[DFT-PBEsol] Al2In4NAs5 in P3m1, biaxially strained by -3% in the (0001) plane: volume per atom = 23 Å³/atom
[HSEsol] bcc antimony, under an applied pressure of 4 GPa: volume per atom = 24 Å³/atom; vs experimental value: Sb (R-3m) at ambient pressure: volume 30.20 Å³/atom (diffraction)
[MACE-MPA-0 (machine-learned potential)] Zn4RbAs3 in P4/mmm: volume per atom = 23 Å³/atom; vs experimental value: volume 22.52 Å³/atom (200 K, diffraction)
[AM05] Cs2NaMnH6 in P-3m1, +3% biaxial strain in the (0001) plane: volume per atom = 21 Å³/atom